Formula & Symmetry & System & Theory & Remark & Volume [Å³/atom] & expt. \\
\hline
Ti$_2$NiAl$_5$ & P2 & external pressure of 8 GPa & MACE-MPA-0 (machine-learned potential) & - & 14.5 & - \\
CdZn$_5$S$_4$Se$_2$ & P3m1 & - & Stillinger-Weber (force field) & - & 21.6 & - \\
PdNi$_7$Si$_4$ & P-3m1 & external pressure of 5 GPa & SevenNet-0 (machine-learned potential) & - & 11.1 & - \\
ordered PtGe$_{0.5}$Si$_{0.5}$ & P2$_1$/m & +0.5% isotropic strain within the (010) plane & PBE & - & 16.2 & - \\
2H-SiC & P63mc & -0.75% biaxial strain in the (10-10) plane & PBEsol+D3(BJ) & - & 10.1 & unstrained SiC (P63mc): volume 10.34 Å³/atom (diffraction) \\
ZrSiC$_2$ & P6$_3$mc & - & PET-OMat-S (machine-learned potential) & - & 13.6 & - \\
Hf$_2$NbN$_3$ & I4/mmm & under uniaxial strain of -1.2% in the [001] direction & PBEsol & - & 11.0 & - \\
HfSnGe2O8 & I-4 & - & PBE & - & 10.7 & - \\
SnZr$_3$S$_2$Se$_6$ & Pm & - & GFN1-xTB (tight binding) & doubtful: it relaxed to a cell whose proportions differ from the given one's by over 8% & 22.4 & - \\
palladium monosilicide & Pm-3m & - & PW91 & - & 14.7 & PdSi (Pnma): volume 14.65 Å³/atom (diffraction) \\
GaB$_3$P$_4$ & P-43m & - & PBE+D3(BJ) & - & 13.6 & - \\
Y$_2$Ag$_5$Al & R-3m & - & PBE & - & 20.4 & - \\
CoFe & Cmmm & - & PBEsol & - & 10.9 & CoFe (Pm-3m): volume 11.66 Å³/atom (diffraction) \\
NaCu$_2$ & P6/mmm & - & PBE+D3(BJ) & - & 14.6 & - \\
famatinite-type Cu$_3$AsSe$_4$ & - & under uniaxial strain of +3% in the [100] direction & PBE & - & 22.4 & - \\
AlSbP2Br2 & P2/m & at 2 GPa & PBEsol & - & 22.3 & - \\